Calculated properties

formula & space group & theory & bulk modulus K [GPa] & measured \\
\hline
L10 PdPt & - & MACE-MPA-0 (machine-learned potential) & 204 & - \\
Li3AlGa2O6 & #12 & MACE-MPA-0 (machine-learned potential) & 138 & - \\
Mg3SiO5 & #129 & SevenNet-l3i5 (machine-learned potential) & 136 & - \\
PdNiB & #31 & SevenNet-0 (machine-learned potential) & 202 & - \\
CrZrN2 & #123 & MACE-MPA-0 (machine-learned potential) & 218 & - \\
scheelite calcium wolframate & - & GGA-PBEsol & 82 & bulk modulus 74 GPa (scheelite, powder, ADXRD in diamond-anvil cell) \\
ZrWSi & #46 & GGA-PBEsol & 200 & - \\
molybdic anhydride (MoO3) & #129 & GGA-PBEsol & 129 & - \\
Ag3Cd3Sn2 & #25 & GGA-PBEsol & 68 & - \\
Al12P10SbAs & #38 & PET-MAD-S 1.6 (machine-learned potential) & 75 & - \\
Al3Co & #221 & EAM (force field) & 79 & - \\
In2GaAl4PAs6 & Cm & GFN1-xTB (tight binding) & 64 & - \\
Cd3ZnTe2Se2 & Cmm2 & Stillinger-Weber (force field) & 52 & - \\
RuCoSi2 & #4 & PET-OMat-S (machine-learned potential) & 204 & - \\
Li3PS2Se2 & Fmm2 & PET-OMAD-S (machine-learned potential) & 31 & - \\
GaAlAsSb & #6 & GGA-PBE & 53 & - \\
Ga10AlInP10As2 & P1 & GGA-PBEsol & 74 & - \\
SnSiGe8C2 & Cm & PET-OMat-S (machine-learned potential) & 71 & - \\
Co6NiPtSi8 & #146 & MACE-MPA-0 (machine-learned potential) & 229 & - \\
B4Sb3As & #215 & GGA-PBEsol & 112 & - \\
InAlS3 & #161 & GGA-PBEsol & 89 & - \\
K2AgAs & #63 & PET-OMAD-S+D3(BJ) (machine-learned potential) & 26 & - \\
AlInP2 & #115 & r²SCAN & 80 & - \\
Si6SnC5 & #157 & GGA-PBEsol & 157 & - \\